Relaxed structures from a DFT study of C on Mo's site in MoTe2 (P63/mmc)

They can include metastable forms and reference structures, such as a clean host or a free molecule. Learned potentials proposed many of the starting structures, and made any amorphous part.

A periodic cell (CMo17Te36, net moment 2 μB), relaxed in HSE06 with forces of up to 0.19 eV/Å left:
54
Lattice="10.6266 0 0 5.3133 9.2029 0 0 0 14.1809" pbc="T T T"
Te 5.348 1.019 1.717
Te 8.916 7.238 1.668
Te 12.378 7.25 1.655
Te 1.777 1.056 1.795
Te 8.933 1.138 1.813
Te 3.435 4.065 1.821
Te 7.098 4.087 1.764
Te 5.316 7.074 1.818
Te 10.584 4.197 1.891
Mo 3.608 1.943 3.544
Mo 7.037 2.039 3.544
Mo 5.298 4.995 3.544
Mo 8.732 5.329 3.546
Mo 12.364 5.354 3.547
Mo 7.241 8.178 3.542
Mo 10.668 8.21 3.545
Mo 14.027 8.191 3.545
C 5.325 8.609 3.55
Te 10.582 4.203 5.206
Te 1.768 1.062 5.281
Te 8.936 1.141 5.274
Te 3.437 4.063 5.27
Te 7.099 4.085 5.325
Te 5.317 7.073 5.269
Te 5.35 1.019 5.372
Te 8.913 7.24 5.421
Te 12.378 7.252 5.436
Te 3.538 2.077 8.861
Te 7.086 2.079 8.863
Te 10.626 2.08 8.868
Te 5.306 5.146 8.868
Te 8.851 5.146 8.864
Te 12.393 5.146 8.861
Te 7.08 8.215 8.863
Te 10.627 8.217 8.877
Te 14.172 8.219 8.862
Mo 1.777 1.058 10.637
Mo 5.316 1.07 10.638
Mo 8.858 1.06 10.636
Mo 3.535 4.123 10.636
Mo 7.087 4.127 10.636
Mo 10.627 4.134 10.635
Mo 5.314 7.199 10.636
Mo 8.851 7.192 10.636
Mo 12.41 7.192 10.636
Te 3.538 2.077 12.413
Te 7.088 2.079 12.411
Te 10.627 2.082 12.405
Te 5.305 5.146 12.403
Te 8.852 5.145 12.408
Te 12.393 5.145 12.41
Te 7.08 8.214 12.41
Te 10.628 8.214 12.397
Te 14.172 8.218 12.41

A periodic cell (CMo17Te36), relaxed in HSE06 with forces of up to 0.12 eV/Å left:
54
Lattice="10.6266 0 0 5.3133 9.2029 0 0 0 14.1809" pbc="T T T"
Te 5.34 1.02 1.728
Te 8.915 7.249 1.659
Te 12.378 7.25 1.651
Te 1.784 1.014 1.764
Te 8.954 1.143 1.827
Te 3.435 4.06 1.818
Te 7.101 4.092 1.777
Te 5.32 7.074 1.812
Te 10.562 4.223 1.895
Mo 3.575 1.945 3.545
Mo 7.041 2.029 3.544
Mo 5.289 5.008 3.544
Mo 12.355 5.344 3.546
Mo 8.753 5.359 3.545
Mo 7.244 8.169 3.543
Mo 10.671 8.212 3.545
Mo 14.032 8.185 3.545
C 5.33 8.596 3.55
Te 10.561 4.227 5.199
Te 1.78 1.015 5.32
Te 8.956 1.146 5.261
Te 3.435 4.059 5.272
Te 7.101 4.09 5.311
Te 5.321 7.073 5.277
Te 5.342 1.02 5.362
Te 8.913 7.25 5.429
Te 12.379 7.25 5.44
Te 3.538 2.078 8.86
Te 7.086 2.08 8.863
Te 10.627 2.08 8.867
Te 5.306 5.146 8.867
Te 8.852 5.146 8.863
Te 12.392 5.147 8.861
Te 7.08 8.215 8.861
Te 10.626 8.217 8.876
Te 14.172 8.219 8.863
Mo 1.778 1.057 10.636
Mo 5.315 1.071 10.637
Mo 8.858 1.061 10.636
Mo 3.536 4.124 10.636
Mo 7.087 4.127 10.636
Mo 10.627 4.133 10.635
Mo 5.315 7.199 10.636
Mo 8.85 7.193 10.636
Mo 12.408 7.193 10.636
Te 3.537 2.077 12.414
Te 7.087 2.079 12.411
Te 10.628 2.081 12.405
Te 5.306 5.146 12.404
Te 8.853 5.146 12.409
Te 12.393 5.146 12.41
Te 7.08 8.215 12.411
Te 10.626 8.215 12.398
Te 14.172 8.218 12.409

A periodic cell (CMo17Te36, net moment 4 μB), relaxed in HSE06 with forces of up to 0.22 eV/Å left:
54
Lattice="10.6266 0 0 5.3133 9.2029 0 0 0 14.1809" pbc="T T T"
Te 12.361 7.246 1.649
Te 5.326 1.02 1.718
Te 8.905 7.265 1.657
Te 1.762 1.062 1.802
Te 8.899 1.094 1.802
Te 3.464 4.065 1.811
Te 7.143 4.077 1.805
Te 5.312 7.074 1.808
Te 10.595 4.223 1.897
Mo 3.579 1.96 3.545
Mo 7.038 1.976 3.544
Mo 5.301 5.014 3.545
Mo 8.804 5.384 3.544
Mo 12.4 5.359 3.545
Mo 7.221 8.181 3.545
Mo 10.646 8.225 3.545
Mo 14.014 8.166 3.545
C 5.304 8.603 3.551
Te 10.594 4.219 5.188
Te 1.769 1.058 5.294
Te 8.901 1.095 5.286
Te 3.463 4.064 5.278
Te 7.144 4.075 5.283
Te 5.313 7.071 5.283
Te 5.329 1.019 5.372
Te 12.361 7.244 5.441
Te 8.905 7.263 5.432
Te 3.538 2.078 8.861
Te 7.086 2.078 8.861
Te 10.625 2.081 8.867
Te 5.311 5.145 8.867
Te 8.853 5.147 8.861
Te 12.394 5.146 8.861
Te 7.079 8.216 8.864
Te 10.626 8.218 8.877
Te 14.172 8.217 8.862
Mo 1.776 1.06 10.636
Mo 5.316 1.071 10.637
Mo 8.856 1.059 10.636
Mo 3.538 4.125 10.636
Mo 7.091 4.126 10.636
Mo 10.628 4.136 10.635
Mo 5.315 7.197 10.636
Mo 8.85 7.193 10.636
Mo 12.409 7.192 10.636
Te 3.538 2.078 12.412
Te 7.087 2.078 12.412
Te 10.625 2.082 12.404
Te 5.31 5.145 12.404
Te 8.854 5.146 12.409
Te 12.394 5.145 12.409
Te 7.079 8.216 12.408
Te 10.626 8.216 12.397
Te 14.172 8.216 12.409

A periodic cell (CMo17Te36, charge -1, net moment 3 μB), relaxed in HSE06 with forces of up to 0.18 eV/Å left:
54
Lattice="10.6266 0 0 5.3133 9.2029 0 0 0 14.1809" pbc="T T T"
Te 12.363 7.252 1.64
Te 5.325 1.003 1.685
Te 8.911 7.263 1.658
Te 1.751 1.087 1.817
Te 8.887 1.111 1.823
Te 3.463 4.061 1.824
Te 7.139 4.069 1.813
Te 5.321 7.075 1.812
Te 10.605 4.188 1.921
Mo 3.629 1.939 3.545
Mo 6.989 1.959 3.545
Mo 5.303 5.014 3.545
Mo 8.787 5.393 3.544
Mo 12.42 5.396 3.544
Mo 7.231 8.187 3.544
Mo 10.647 8.231 3.545
Mo 14.014 8.172 3.546
C 5.31 8.603 3.551
Te 10.604 4.187 5.167
Te 1.75 1.087 5.273
Te 8.884 1.11 5.27
Te 3.462 4.061 5.265
Te 7.14 4.069 5.275
Te 5.322 7.072 5.279
Te 5.324 1.002 5.405
Te 8.911 7.262 5.431
Te 12.362 7.25 5.45
Te 3.538 2.079 8.86
Te 7.085 2.079 8.86
Te 10.625 2.082 8.866
Te 5.309 5.145 8.866
Te 8.852 5.146 8.858
Te 12.394 5.144 8.857
Te 7.079 8.216 8.861
Te 10.626 8.216 8.875
Te 14.172 8.219 8.859
Mo 1.777 1.059 10.636
Mo 5.316 1.071 10.638
Mo 8.856 1.06 10.636
Mo 3.537 4.125 10.636
Mo 7.091 4.126 10.636
Mo 10.628 4.138 10.635
Mo 5.315 7.199 10.636
Mo 8.849 7.191 10.636
Mo 12.411 7.19 10.635
Te 3.537 2.078 12.414
Te 7.088 2.078 12.414
Te 10.625 2.083 12.406
Te 5.309 5.146 12.405
Te 8.853 5.146 12.413
Te 12.394 5.145 12.413
Te 7.079 8.216 12.411
Te 10.627 8.212 12.398
Te 14.171 8.217 12.411

A periodic cell (CMo17Te36, charge +1, net moment 3 μB), relaxed in HSE06 with forces of up to 0.22 eV/Å left:
54
Lattice="10.6266 0 0 5.3133 9.2029 0 0 0 14.1809" pbc="T T T"
Te 12.358 7.248 1.641
Te 8.919 7.278 1.635
Te 5.321 1.012 1.69
Te 1.776 1.03 1.818
Te 3.452 4.056 1.807
Te 7.13 4.084 1.802
Te 5.309 7.051 1.799
Te 8.975 1.158 1.904
Te 10.553 4.222 1.933
Mo 3.588 1.953 3.546
Mo 6.993 1.986 3.545
Mo 5.285 4.997 3.545
Mo 8.776 5.425 3.545
Mo 12.394 5.353 3.547
Mo 7.238 8.159 3.545
Mo 10.651 8.229 3.546
Mo 14.021 8.162 3.545
C 5.321 8.535 3.547
Te 8.978 1.161 5.183
Te 10.553 4.217 5.154
Te 1.778 1.027 5.276
Te 3.453 4.056 5.285
Te 7.131 4.081 5.287
Te 5.31 7.05 5.29
Te 5.324 1.011 5.4
Te 8.919 7.276 5.455
Te 12.36 7.251 5.451
Te 3.536 2.079 8.863
Te 7.086 2.08 8.864
Te 10.625 2.082 8.866
Te 5.309 5.146 8.866
Te 8.852 5.147 8.864
Te 12.393 5.147 8.863
Te 7.078 8.215 8.866
Te 10.627 8.218 8.876
Te 14.172 8.219 8.865
Mo 1.773 1.062 10.636
Mo 5.316 1.071 10.636
Mo 8.861 1.064 10.636
Mo 3.539 4.127 10.635
Mo 7.088 4.129 10.636
Mo 10.628 4.133 10.634
Mo 5.315 7.197 10.636
Mo 8.853 7.195 10.636
Mo 12.409 7.194 10.636
Te 3.537 2.079 12.409
Te 7.087 2.08 12.408
Te 10.625 2.084 12.405
Te 5.308 5.146 12.405
Te 8.853 5.147 12.407
Te 12.393 5.146 12.407
Te 7.078 8.215 12.405
Te 10.627 8.217 12.397
Te 14.172 8.219 12.407

A periodic cell (CMo17Te36, charge +2), relaxed in DD-RSH-CAM with forces of up to 0.15 eV/Å left:
54
Lattice="10.6266 0 0 5.3133 9.2029 0 0 0 14.1809" pbc="T T T"
Te 12.372 7.245 1.621
Te 8.916 7.265 1.624
Te 5.322 1.002 1.708
Te 3.486 4.082 1.757
Te 7.114 4.088 1.751
Te 5.321 7.041 1.821
Te 1.733 1.092 1.881
Te 8.918 1.137 1.913
Te 10.594 4.144 2.129
Mo 3.621 2.024 3.547
Mo 5.304 4.939 3.548
Mo 8.66 5.421 3.548
Mo 12.539 5.397 3.549
Mo 7.255 8.169 3.546
Mo 10.651 8.19 3.549
Mo 14.007 8.165 3.55
C 5.322 8.526 3.547
Mo 6.977 2.047 3.554
Te 10.595 4.148 4.965
Te 1.732 1.09 5.22
Te 8.909 1.136 5.192
Te 3.486 4.08 5.336
Te 7.115 4.089 5.347
Te 5.324 7.04 5.274
Te 5.312 1 5.391
Te 12.372 7.244 5.478
Te 8.912 7.266 5.471
Te 3.535 2.081 8.858
Te 7.085 2.081 8.858
Te 10.622 2.082 8.855
Te 5.308 5.149 8.859
Te 8.854 5.146 8.859
Te 12.393 5.146 8.857
Te 7.076 8.216 8.86
Te 10.629 8.219 8.873
Te 14.173 8.217 8.854
Mo 1.767 1.065 10.633
Mo 5.317 1.071 10.633
Mo 8.863 1.061 10.63
Mo 3.541 4.13 10.633
Mo 7.085 4.133 10.633
Mo 10.628 4.128 10.63
Mo 5.314 7.197 10.633
Mo 8.855 7.196 10.632
Mo 12.41 7.193 10.632
Te 3.536 2.08 12.407
Te 7.087 2.081 12.406
Te 10.621 2.084 12.406
Te 5.308 5.149 12.407
Te 8.855 5.145 12.406
Te 12.39 5.144 12.406
Te 7.077 8.215 12.406
Te 10.631 8.216 12.395
Te 14.172 8.218 12.409

A periodic cell (CMo17Te36, charge +2), relaxed in DD-RSH-CAM:
54
Lattice="10.6266 0 0 5.3133 9.2029 0 0 0 14.1809" pbc="T T T"
Te 12.365 7.246 1.62
Te 8.906 7.277 1.619
Te 5.32 1.01 1.725
Te 1.735 1.076 1.839
Te 3.49 4.08 1.763
Te 7.116 4.084 1.759
Te 5.318 7.051 1.81
Te 8.927 1.117 1.866
Te 10.593 4.128 2.149
Mo 3.575 2.01 3.545
Mo 7.033 2.023 3.548
Mo 5.304 4.967 3.545
Mo 8.676 5.449 3.546
Mo 12.526 5.406 3.547
Mo 7.24 8.192 3.544
Mo 10.647 8.185 3.547
Mo 14.008 8.175 3.547
C 5.314 8.524 3.546
Te 10.593 4.132 4.943
Te 8.924 1.117 5.23
Te 1.738 1.074 5.255
Te 3.492 4.078 5.327
Te 7.117 4.083 5.333
Te 5.32 7.049 5.28
Te 5.317 1.008 5.369
Te 12.366 7.246 5.474
Te 8.904 7.277 5.472
Te 3.535 2.081 8.86
Te 7.086 2.08 8.861
Te 10.623 2.083 8.859
Te 5.309 5.148 8.862
Te 8.855 5.145 8.861
Te 12.392 5.145 8.859
Te 7.077 8.217 8.863
Te 10.628 8.219 8.874
Te 14.173 8.218 8.857
Mo 1.768 1.066 10.636
Mo 5.316 1.071 10.635
Mo 8.863 1.061 10.633
Mo 3.54 4.13 10.635
Mo 7.087 4.132 10.636
Mo 10.629 4.13 10.633
Mo 5.314 7.198 10.635
Mo 8.855 7.194 10.635
Mo 12.41 7.193 10.635
Te 3.537 2.08 12.41
Te 7.087 2.079 12.409
Te 10.621 2.085 12.408
Te 5.308 5.149 12.409
Te 8.856 5.145 12.41
Te 12.39 5.144 12.41
Te 7.077 8.215 12.407
Te 10.629 8.217 12.398
Te 14.173 8.219 12.411

A periodic cell (CMo17Te36, charge +1, net moment 1 μB), relaxed in DD-RSH-CAM with forces of up to 0.20 eV/Å left:
54
Lattice="10.6266 0 0 5.3133 9.2029 0 0 0 14.1809" pbc="T T T"
Te 8.928 7.24 1.634
Te 12.376 7.246 1.646
Te 5.345 1.012 1.708
Te 1.793 1.014 1.803
Te 3.432 4.061 1.798
Te 7.088 4.094 1.752
Te 5.31 7.046 1.807
Te 9.025 1.212 1.92
Te 10.539 4.21 1.931
Mo 3.591 1.954 3.54
Mo 7.012 2.059 3.549
Mo 5.282 4.97 3.546
Mo 12.378 5.337 3.547
Mo 7.256 8.152 3.541
Mo 10.668 8.206 3.546
Mo 14.032 8.187 3.547
C 5.339 8.541 3.546
Mo 8.697 5.373 3.551
Te 9.013 1.208 5.178
Te 10.54 4.223 5.175
Te 1.77 1.027 5.264
Te 3.431 4.056 5.289
Te 7.086 4.094 5.345
Te 5.314 7.046 5.281
Te 5.334 1.012 5.382
Te 12.375 7.245 5.449
Te 8.921 7.253 5.456
Te 3.536 2.078 8.859
Te 7.086 2.08 8.86
Te 10.626 2.081 8.862
Te 5.303 5.147 8.862
Te 8.851 5.146 8.86
Te 12.392 5.147 8.858
Te 7.079 8.214 8.861
Te 10.629 8.218 8.872
Te 14.172 8.22 8.859
Mo 1.774 1.061 10.636
Mo 5.317 1.071 10.636
Mo 8.862 1.064 10.635
Mo 3.537 4.127 10.636
Mo 7.085 4.131 10.634
Mo 10.628 4.132 10.634
Mo 5.314 7.198 10.635
Mo 8.854 7.195 10.635
Mo 12.41 7.194 10.636
Te 3.537 2.077 12.414
Te 7.088 2.082 12.41
Te 10.625 2.083 12.408
Te 5.305 5.147 12.408
Te 8.851 5.145 12.409
Te 12.39 5.145 12.412
Te 7.079 8.213 12.41
Te 10.628 8.216 12.401
Te 14.172 8.22 12.412

A periodic cell (CMo17Te36), relaxed in DD-RSH-CAM with forces of up to 0.16 eV/Å left:
54
Lattice="10.6266 0 0 5.3133 9.2029 0 0 0 14.1809" pbc="T T T"
Te 5.384 1.028 1.745
Te 7.038 4.105 1.728
Te 8.928 7.2 1.659
Te 12.382 7.245 1.669
Te 1.823 0.957 1.762
Te 3.384 4.036 1.817
Te 5.295 7.061 1.816
Te 9.119 1.291 1.906
Te 10.492 4.23 1.853
Mo 3.575 1.921 3.542
Mo 7.09 2.131 3.547
Mo 5.25 4.974 3.545
Mo 8.642 5.29 3.544
Mo 12.308 5.306 3.546
Mo 7.26 8.131 3.544
Mo 10.673 8.205 3.545
Mo 14.054 8.235 3.546
C 5.358 8.582 3.563
Te 9.121 1.296 5.178
Te 1.809 0.965 5.313
Te 5.378 1.027 5.346
Te 3.384 4.035 5.272
Te 10.495 4.239 5.25
Te 5.295 7.056 5.276
Te 7.041 4.106 5.363
Te 8.927 7.2 5.429
Te 12.381 7.245 5.421
Te 3.539 2.075 8.855
Te 7.087 2.08 8.86
Te 10.63 2.082 8.864
Te 5.298 5.146 8.863
Te 8.848 5.146 8.858
Te 12.39 5.148 8.855
Te 7.08 8.211 8.857
Te 10.628 8.218 8.87
Te 14.171 8.222 8.858
Mo 1.781 1.056 10.634
Mo 5.317 1.07 10.636
Mo 8.863 1.065 10.636
Mo 3.531 4.122 10.636
Mo 7.083 4.129 10.634
Mo 10.626 4.136 10.636
Mo 5.313 7.2 10.636
Mo 8.851 7.193 10.635
Mo 12.409 7.194 10.637
Te 3.538 2.074 12.417
Te 7.089 2.081 12.412
Te 10.632 2.081 12.408
Te 5.3 5.146 12.407
Te 8.847 5.145 12.412
Te 12.39 5.146 12.415
Te 7.08 8.211 12.413
Te 10.626 8.215 12.402
Te 14.172 8.221 12.413

A periodic cell (CMo17Te36), relaxed in DD-RSH-CAM:
54
Lattice="10.6266 0 0 5.3133 9.2029 0 0 0 14.1809" pbc="T T T"
Te 8.917 7.231 1.647
Te 5.354 1.019 1.732
Te 12.38 7.241 1.668
Te 1.798 0.974 1.763
Te 3.402 4.04 1.816
Te 7.066 4.099 1.753
Te 10.507 4.231 1.846
Te 5.299 7.061 1.808
Te 9.103 1.266 1.902
Mo 3.562 1.927 3.545
Mo 7.064 2.067 3.545
Mo 5.26 4.992 3.544
Mo 8.713 5.347 3.543
Mo 12.316 5.301 3.546
Mo 7.244 8.151 3.545
Mo 10.669 8.203 3.545
Mo 14.051 8.219 3.546
C 5.345 8.572 3.554
Te 9.102 1.265 5.189
Te 10.507 4.229 5.243
Te 1.797 0.973 5.327
Te 3.403 4.04 5.275
Te 7.068 4.099 5.335
Te 5.3 7.058 5.282
Te 5.354 1.018 5.359
Te 8.917 7.229 5.441
Te 12.381 7.241 5.423
Te 3.538 2.076 8.855
Te 7.087 2.08 8.859
Te 10.629 2.083 8.863
Te 5.301 5.146 8.863
Te 8.85 5.146 8.859
Te 12.39 5.149 8.855
Te 7.08 8.211 8.858
Te 10.627 8.218 8.871
Te 14.172 8.222 8.858
Mo 1.78 1.056 10.634
Mo 5.316 1.07 10.636
Mo 8.861 1.064 10.636
Mo 3.532 4.123 10.636
Mo 7.083 4.128 10.634
Mo 10.627 4.136 10.636
Mo 5.313 7.198 10.636
Mo 8.851 7.192 10.636
Mo 12.409 7.195 10.637
Te 3.538 2.075 12.417
Te 7.088 2.08 12.413
Te 10.631 2.082 12.408
Te 5.302 5.146 12.408
Te 8.848 5.145 12.412
Te 12.391 5.147 12.415
Te 7.08 8.212 12.412
Te 10.627 8.216 12.402
Te 14.172 8.222 12.413

A periodic cell (CMo17Te36, charge -1, net moment 1 μB), relaxed in DD-RSH-CAM with forces of up to 0.10 eV/Å left:
54
Lattice="10.6266 0 0 5.3133 9.2029 0 0 0 14.1809" pbc="T T T"
Te 1.798 0.993 1.735
Te 5.346 1.018 1.73
Te 8.907 7.225 1.669
Te 12.374 7.245 1.666
Te 9.01 1.181 1.838
Te 3.406 4.05 1.827
Te 7.097 4.084 1.784
Te 10.549 4.226 1.844
Te 5.296 7.061 1.813
Mo 3.567 1.924 3.54
Mo 12.315 5.321 3.547
Mo 7.22 8.167 3.539
Mo 10.664 8.206 3.549
Mo 7.052 2.02 3.555
Mo 5.27 4.999 3.551
Mo 8.754 5.34 3.564
Mo 14.033 8.195 3.551
C 5.322 8.609 3.556
Te 1.761 1.021 5.314
Te 8.981 1.167 5.282
Te 3.399 4.041 5.264
Te 7.089 4.083 5.331
Te 10.55 4.276 5.325
Te 5.301 7.062 5.284
Te 5.332 1.016 5.367
Te 8.896 7.248 5.427
Te 12.368 7.235 5.434
Te 3.539 2.077 8.859
Te 7.086 2.078 8.859
Te 10.63 2.083 8.869
Te 5.304 5.145 8.869
Te 8.851 5.147 8.855
Te 12.392 5.149 8.854
Te 7.08 8.213 8.859
Te 10.625 8.216 8.875
Te 14.171 8.221 8.86
Mo 1.784 1.055 10.64
Mo 5.316 1.072 10.642
Mo 8.857 1.062 10.639
Mo 3.532 4.122 10.641
Mo 7.09 4.126 10.639
Mo 10.627 4.144 10.639
Mo 5.315 7.202 10.641
Mo 8.848 7.189 10.64
Mo 12.411 7.192 10.64
Te 3.539 2.076 12.426
Te 7.089 2.078 12.421
Te 10.629 2.083 12.41
Te 5.306 5.144 12.41
Te 8.851 5.145 12.421
Te 12.392 5.148 12.423
Te 7.081 8.212 12.421
Te 10.626 8.213 12.406
Te 14.171 8.22 12.419

A periodic cell (CMo17Te36, charge -2), relaxed in DD-RSH-CAM:
54
Lattice="10.6266 0 0 5.3133 9.2029 0 0 0 14.1809" pbc="T T T"
Te 8.771 0.965 1.612
Te 5.26 0.992 1.712
Te 12.34 7.129 1.721
Te 7.062 4.138 1.778
Te 5.342 7.108 1.771
Te 8.849 7.159 1.801
Te 3.478 4.055 1.867
Te 1.632 1.018 2.037
Te 10.556 3.974 2.027
C 10.378 1.904 2.721
Mo 7.021 2.064 3.449
Mo 14.165 8.108 3.45
Mo 3.623 1.968 3.61
Mo 5.292 5.103 3.573
Mo 8.78 5.164 3.614
Mo 12.364 5.214 3.611
Mo 7.08 8.076 3.615
Mo 10.638 8.196 3.567
Te 9.372 1.318 4.652
Te 3.499 4.07 5.325
Te 7.06 4.059 5.331
Te 5.269 7.148 5.343
Te 1.895 0.94 5.434
Te 5.413 1.015 5.364
Te 10.619 4.231 5.433
Te 8.896 7.182 5.383
Te 12.438 7.251 5.356
Te 3.551 2.049 8.841
Te 10.62 2.042 8.843
Te 5.315 5.115 8.845
Te 8.853 5.111 8.838
Te 12.405 5.117 8.841
Te 7.085 8.173 8.841
Te 7.099 2.046 8.865
Te 10.635 8.186 8.852
Te 14.178 8.192 8.862
Mo 1.781 1.028 10.611
Mo 5.317 1.031 10.631
Mo 8.87 1.031 10.649
Mo 3.549 4.096 10.633
Mo 7.09 4.103 10.633
Mo 10.632 4.098 10.614
Mo 5.324 7.156 10.633
Mo 8.864 7.155 10.622
Mo 12.408 7.16 10.628
Te 3.536 2.043 12.406
Te 7.083 2.053 12.412
Te 10.646 2.054 12.404
Te 5.313 5.111 12.413
Te 8.865 5.113 12.406
Te 12.394 5.109 12.404
Te 7.095 8.187 12.399
Te 10.628 8.178 12.402
Te 14.175 8.173 12.41

A periodic cell (CMo17Te36, charge -2), relaxed in DD-RSH-CAM:
54
Lattice="10.6266 0 0 5.3133 9.2029 0 0 0 14.1809" pbc="T T T"
Te 8.788 0.979 1.609
Te 5.26 0.973 1.682
Te 12.332 7.142 1.686
Te 7.06 4.125 1.796
Te 5.333 7.103 1.787
Te 8.859 7.169 1.753
Te 3.455 4.045 1.894
Te 1.628 1.009 2.037
Te 10.543 3.979 2.035
C 10.39 1.911 2.724
Mo 7.017 2.009 3.446
Mo 14.126 8.127 3.448
Mo 3.66 1.917 3.614
Mo 5.283 5.092 3.579
Mo 8.788 5.23 3.61
Mo 12.339 5.282 3.615
Mo 7.127 8.058 3.613
Mo 10.636 8.184 3.565
Te 9.392 1.331 4.662
Te 7.073 4.044 5.308
Te 3.472 4.056 5.314
Te 5.265 7.153 5.325
Te 1.887 0.921 5.437
Te 5.433 0.994 5.386
Te 10.601 4.25 5.437
Te 8.908 7.194 5.423
Te 12.44 7.279 5.382
Te 10.621 2.041 8.842
Te 3.552 2.05 8.84
Te 5.315 5.113 8.845
Te 8.852 5.112 8.838
Te 12.406 5.117 8.841
Te 7.084 8.174 8.839
Te 7.098 2.046 8.863
Te 10.634 8.185 8.854
Te 14.178 8.192 8.862
Mo 1.782 1.026 10.61
Mo 5.318 1.031 10.631
Mo 8.868 1.03 10.648
Mo 3.548 4.095 10.633
Mo 7.09 4.101 10.633
Mo 10.632 4.098 10.613
Mo 5.324 7.157 10.632
Mo 8.861 7.157 10.623
Mo 12.408 7.16 10.63
Te 3.536 2.042 12.405
Te 7.083 2.052 12.411
Te 10.646 2.054 12.401
Te 5.313 5.112 12.413
Te 8.866 5.112 12.405
Te 12.393 5.108 12.404
Te 7.093 8.187 12.4
Te 10.627 8.177 12.4
Te 14.176 8.174 12.409

A periodic cell (CMo17Te36, net moment 2 μB), relaxed in DD-RSH-CAM:
54
Lattice="10.6266 0 0 5.3133 9.2029 0 0 0 14.1809" pbc="T T T"
Te 12.376 7.25 1.645
Te 5.342 1.014 1.706
Te 8.913 7.252 1.658
Te 1.776 1.058 1.789
Te 8.926 1.129 1.803
Te 3.438 4.067 1.816
Te 7.11 4.082 1.776
Te 5.315 7.07 1.808
Te 10.587 4.209 1.883
Mo 3.608 1.943 3.545
Mo 7.03 2.007 3.544
Mo 5.294 5.004 3.545
Mo 8.754 5.357 3.545
Mo 12.363 5.355 3.544
Mo 7.23 8.183 3.544
Mo 10.668 8.211 3.545
Mo 14.029 8.185 3.545
C 5.319 8.602 3.55
Te 10.586 4.212 5.211
Te 1.775 1.059 5.297
Te 8.929 1.132 5.285
Te 3.437 4.067 5.274
Te 7.111 4.08 5.312
Te 5.316 7.068 5.282
Te 5.345 1.012 5.384
Te 12.376 7.247 5.445
Te 8.912 7.252 5.431
Te 3.537 2.077 8.857
Te 7.086 2.079 8.858
Te 10.626 2.081 8.863
Te 5.306 5.145 8.862
Te 8.851 5.145 8.858
Te 12.393 5.147 8.855
Te 7.079 8.215 8.859
Te 10.627 8.217 8.873
Te 14.172 8.219 8.858
Mo 1.777 1.058 10.636
Mo 5.316 1.071 10.637
Mo 8.858 1.06 10.636
Mo 3.536 4.125 10.636
Mo 7.088 4.127 10.636
Mo 10.628 4.135 10.635
Mo 5.314 7.197 10.636
Mo 8.851 7.192 10.636
Mo 12.41 7.192 10.636
Te 3.537 2.077 12.417
Te 7.088 2.079 12.415
Te 10.626 2.082 12.409
Te 5.306 5.145 12.409
Te 8.852 5.144 12.413
Te 12.393 5.146 12.415
Te 7.079 8.214 12.413
Te 10.627 8.215 12.401
Te 14.172 8.218 12.414

A periodic cell (CMo17Te36, net moment 4 μB), relaxed in DD-RSH-CAM with forces of up to 0.25 eV/Å left:
54
Lattice="10.6266 0 0 5.3133 9.2029 0 0 0 14.1809" pbc="T T T"
Te 12.363 7.247 1.641
Te 8.904 7.267 1.649
Te 5.325 1.02 1.708
Te 1.762 1.063 1.796
Te 8.902 1.097 1.796
Te 3.463 4.063 1.808
Te 7.144 4.077 1.801
Te 5.313 7.07 1.803
Te 10.593 4.227 1.888
Mo 3.581 1.958 3.545
Mo 7.035 1.972 3.544
Mo 5.301 5.01 3.545
Mo 8.804 5.386 3.545
Mo 12.397 5.359 3.545
Mo 7.219 8.182 3.545
Mo 10.647 8.227 3.545
Mo 14.016 8.167 3.545
C 5.304 8.604 3.551
Te 10.593 4.222 5.197
Te 1.769 1.058 5.301
Te 8.904 1.099 5.292
Te 3.462 4.063 5.282
Te 7.146 4.075 5.287
Te 5.314 7.067 5.288
Te 5.328 1.018 5.382
Te 12.363 7.245 5.449
Te 8.905 7.265 5.441
Te 3.537 2.078 8.857
Te 7.086 2.078 8.857
Te 10.624 2.081 8.863
Te 5.31 5.144 8.862
Te 8.853 5.146 8.857
Te 12.394 5.146 8.856
Te 7.079 8.216 8.859
Te 10.626 8.217 8.873
Te 14.172 8.217 8.858
Mo 1.776 1.06 10.636
Mo 5.316 1.072 10.637
Mo 8.857 1.059 10.636
Mo 3.538 4.125 10.636
Mo 7.091 4.126 10.636
Mo 10.628 4.136 10.635
Mo 5.315 7.197 10.636
Mo 8.85 7.192 10.636
Mo 12.41 7.192 10.636
Te 3.537 2.078 12.416
Te 7.087 2.078 12.416
Te 10.624 2.082 12.408
Te 5.31 5.144 12.408
Te 8.854 5.146 12.414
Te 12.394 5.145 12.413
Te 7.079 8.215 12.412
Te 10.626 8.216 12.4
Te 14.172 8.216 12.413

A periodic cell (CMo17Te36), relaxed in DD-RSH-CAM with forces of up to 0.16 eV/Å left:
54
Lattice="10.6266 0 0 5.3133 9.2029 0 0 0 14.1809" pbc="T T T"
Te 8.917 7.249 1.641
Te 1.797 0.97 1.747
Te 5.343 1.02 1.728
Te 12.383 7.253 1.663
Te 3.408 4.052 1.815
Te 7.078 4.091 1.767
Te 5.311 7.059 1.806
Te 9.06 1.219 1.869
Te 10.509 4.246 1.858
Mo 3.567 1.934 3.546
Mo 7.054 2.034 3.547
Mo 5.264 4.999 3.544
Mo 12.321 5.313 3.546
Mo 8.726 5.37 3.541
Mo 7.25 8.153 3.547
Mo 10.667 8.208 3.546
Mo 14.057 8.212 3.545
C 5.348 8.584 3.547
Te 9.059 1.218 5.222
Te 10.511 4.237 5.223
Te 3.408 4.052 5.276
Te 7.081 4.092 5.321
Te 5.313 7.058 5.284
Te 1.801 0.965 5.353
Te 5.342 1.019 5.365
Te 8.919 7.24 5.447
Te 12.385 7.252 5.428
Te 3.537 2.078 8.856
Te 7.086 2.08 8.859
Te 10.628 2.082 8.862
Te 5.304 5.144 8.861
Te 8.851 5.146 8.859
Te 12.39 5.149 8.856
Te 7.079 8.21 8.858
Te 10.627 8.218 8.87
Te 14.172 8.221 8.86
Mo 1.777 1.056 10.634
Mo 5.315 1.07 10.636
Mo 8.861 1.064 10.636
Mo 3.534 4.125 10.636
Mo 7.084 4.128 10.635
Mo 10.628 4.134 10.636
Mo 5.314 7.194 10.636
Mo 8.852 7.193 10.636
Mo 12.407 7.195 10.636
Te 3.536 2.076 12.416
Te 7.087 2.08 12.413
Te 10.63 2.081 12.409
Te 5.304 5.144 12.41
Te 8.85 5.146 12.412
Te 12.392 5.147 12.415
Te 7.079 8.212 12.411
Te 10.627 8.217 12.403
Te 14.172 8.219 12.412
